r²SCAN+D4 run on Tl-2212 (Cu2CaBa2Tl2O8) (remark: in its own antiferromagnetic order) finished: magnetic moment = 0.0 μ_B/atom
r²SCANh run on KH [Fm-3m] finished: average volume per atom = 23 A^3/atom; vs experimental value: volume 23.15 Å³/atom (diffraction)
DFT-PBE run on Ga3Nb5 [I4/mcm] finished: formation enthalpy = -0.3 eV per atom; vs experimental value: formation enthalpy -212 kJ/mol (give or take 0.018, by direct synthesis calorimetry)
RPBE run on HgCr2Se4 [Fd-3m] finished: spin moment at the Cr site = 2.92 μB; vs experimental value: ordered moment 3 μB (for Cr, 2 K, saturation magnetization per Cr ion)
optB88-vdW run on Bi7O5F11 [C2] finished: theoretical lowest direct bandgap = 3.95 eV; vs experimental value: band gap 4.05 eV (UV-vis diffuse reflectance)
optB86b-vdW run on Li2GeO3 [Cmc2_1] finished: elastic stiffness coefficient c33 = 131 GPa, elastic stiffness coefficient c44 = 51.2 GPa, elastic stiffness coefficient c66 = 36.0 GPa
DFT-HSE06 run on fluorite TbO2 [Fm-3m], 4f electrons in the valence finished: lattice constant a = 5.217 angstrom; vs experimental value: a = 5.22 Å (fluorite type)
DFT-r2SCAN run on NaCl-type CaTe finished: average volume per atom = 32 A^3/atom; vs experimental value: volume 31.93 Å³/atom (diffraction)